{"formula": "PtZn2Al", "sg": "Pmmn", "xc": "r²SCAN", "heat of formation [eV per atom]": -0.5}
{"formula": "potassium diiodoaurate(I) (KAuI₂)", "sg": "P6₃/mmc", "xc": "HISS+SOC", "cell volume per atom [Å^3/atom]": 56}
{"formula": "iron(III) phosphide (FeP)", "sg": "I4₁md", "xc": "HSE06", "remark": "doubtful", "cell volume per atom [Å^3/atom]": 12, "lab value": "FeP (Pna21): volume 11.65 Å³/atom (diffraction)"}
{"formula": "ordered Y₂Se₁.₅S₁.₅", "sg": "Pmc2₁", "xc": "PET-OMat-S (machine-learned potential)", "lowest optical phonon frequency at Γ (imaginary shown as negative) [cm⁻¹]": 45.29}
{"formula": "CdZrNi₂", "sg": "P4/mmm", "xc": "GAM", "lowest optical phonon frequency at Γ (imaginary shown as negative) [cm⁻¹]": 113.5}
{"formula": "Au₃Zn", "sg": "P6̄m2", "xc": "PBEsol", "Debye temperature from elastic constants [K]": 171.4}
{"formula": "anti-Ruddlesden–Popper Ca₄As₂O", "sg": "I4/mmm", "xc": "LDA", "computed smallest direct gap [eV]": 1.338}
{"formula": "Nb₃Pd₂", "sg": "I4/mmm", "xc": "r²SCAN", "cell length a [angstrom]": 2.794, "c [angstrom]": 21.16, "ρ_calc [g/cc]": 9.882, "average nearest-neighbour interatomic distance [angstrom]": 2.794, "minimum first-shell distance around Pd [angstrom]": 2.794, "maximum first-shell Pd–neighbour separation r_max [angstrom]": 2.877, "lab value": "Nb0.6Pd0.4 (alloy, α-Mn type, I-43m): density 10.2 g/cm³"}
{"formula": "BeCdZn₂Se₄", "sg": "R3m", "xc": "MACE-MPA-0 (machine-learned potential)", "remark": "without LO-TO splitting", "highest phonon wavenumber at q = 0 (without LO–TO splitting) [cm⁻¹]": 518}
{"formula": "Hf₂GeS₄Se₂", "sg": "Cm", "xc": "r2SCAN+D3(BJ)", "computed energy band gap [eV]": 0.6}
{"formula": "ordered In₀.₅Al₀.₂₅Ga₀.₂₅P₀.₅Sb₀.₅", "sg": "Pm", "xc": "PBEsol", "lowest optical phonon frequency at Γ (imaginary shown as negative) [cm⁻¹]": 43.05}
{"formula": "CaB₂GeO₆", "sg": "R3̄", "xc": "r²SCAN", "K_0 [GPa]": 143}